First-principles data

rutile-type ZrO2 (space group P42/mnm) | HSE06@PBE | calculated minimum direct energy gap 5.652 eV [experiment: ZrO2 (monoclinic, P21/c): smallest direct gap = 5.3 eV (electron energy loss spectroscopy)]
Heusler TaRu2Al (space group Fm-3m) | PET-MAD-S 1.6 (machine-learned potential) | ΔHf -0.83 eV atom⁻¹
Pb4Sn2P2O13 (space group Imm2), on the lattice of Pb4Sn2Sb2O13 | mBJ | calculated minimum direct energy gap 1.938 eV
SrSnHf2O6 (space group P4/mmm) | DFT (PBEsol) | frequency of the lowest Γ-point optical mode (negative values denote imaginary frequencies) -144.4 1/cm | mean clamped-ion dielectric constant 5.714 | long-wavelength refractive index n∞ averaged over polarisation directions 2.390 | birefringence n∥ − n⊥ relative to the optic axis -0.071
BaSrTi2O6 (space group R3m) | DFT (PBEsol) | mean atomic volume 12.2 Å³ per atom
NaLiMn2O4 (space group P2/m), on the lattice of NaLiCo2O4 | DFT (PBE) | net spin moment 0.75 μB/atom
cubic calcium titanium trioxide (space group Pm-3m) | DFT (PBEsol) (remark: without LO-TO splitting) | ω_max(Γ) 590 1/cm
dhcp palladium (space group P63/mmc), +3% biaxial strain in the (0001) plane | MEAM (force field) | frequency of the lowest Γ-point optical mode (negative values denote imaginary frequencies) 71.10 1/cm
orthorhombic silicon diphosphide (space group Pbam) | r2SCAN+D3(BJ) | lattice parameter along the a axis 9.841 angstrom | lattice parameter b 14.40 angstrom | c lattice constant 3.433 angstrom | crystallographic density Dx 2.458 g/cm^3 | average distance from each atom to its closest neighbor 2.241 angstrom | smallest first-neighbour distance of phosphorus 2.233 angstrom [experiment: a = 10.08, b = 13.98, c = 3.436 Å (on the paper's own axes)]
MgZn3O4 (space group P4/mmm) | DFT (PBEsol) | ΔHf -1.71 eV atom⁻¹
NbZrO4 (space group P-4m2) | DFT (PBE) | mean atomic volume 11.2 Å³ per atom
Cs5Mn3O6 (space group I-42d) | PBE+U | lattice parameter along the a axis 9.028 angstrom | c lattice constant 16.65 angstrom
AgCu2Au (space group P3m1), +1.2% biaxial strain in the (10-10) plane | revPBE | density of states within about 0.2 eV of the Fermi energy 0.303 states/eV per atom | average vF 11.07 10⁵ m/s | half-trace of the in-plane stress tensor (compression negative) 1.627 GPa
Ge2SSe3 (space group C2) | revPBE | mean atomic volume 30.4 Å³ per atom
Pb8SeTe7 (space group C2/m), -0.8% uniaxial strain along [010] | GFN1-xTB (tight binding) | mean atomic volume 29.5 Å³ per atom
tetragonal BaTiO3 (space group P4mm), -2.4% biaxial strain in the (110) plane | DFT (PBEsol) | calculated minimum direct energy gap 2.111 eV [experiment: unstrained BaTiO3 (P4mm): smallest direct gap = 3.05 eV (298 K, optical absorption)]
trigonal iridium ditelluride, +2% biaxial strain in the (0001) plane | PBE+D3(BJ) | strain component in the direction normal to (0001) -1.969 %
Au5Sn (space group R32) | DFT (LDA) | density of states within about 0.2 eV of the Fermi energy 0.264 states/eV per atom
Nd2Ni12As7 (space group P-6) | DFT (PBE) | ΔHf -0.53 eV atom⁻¹
V3PdCu3Zn (space group P4mm) | PET-MAD-S 1.6 (machine-learned potential) | mean atomic volume 12.9 Å³ per atom
TiVO4 (space group Cmmm), -0.8% biaxial strain in the (100) plane | MACE-MPA-0 (machine-learned potential) | strain-induced change in total energy 2.097 meV atom⁻¹ | half-trace of the in-plane stress tensor (compression negative) -4.035 GPa
PtCu6 (space group R-3m), -2% biaxial strain in the (0001) plane | EAM (force field) | mean atomic volume 11.8 Å³ per atom
CuCrTiS4 (space group Ima2) | DFT (PBEsol) | net spin moment 0.42 μB/atom
Ca2F3Cl (space group R3m), at 4 GPa | DFT (PBE) | lattice parameter along the a axis 3.826 angstrom | c lattice constant 23.03 angstrom | crystallographic density Dx 2.946 g/cm^3 | average distance from each atom to its closest neighbor 2.346 angstrom | smallest first-neighbour distance of calcium 2.235 angstrom | longest Ca bond length in the first coordination shell 2.506 angstrom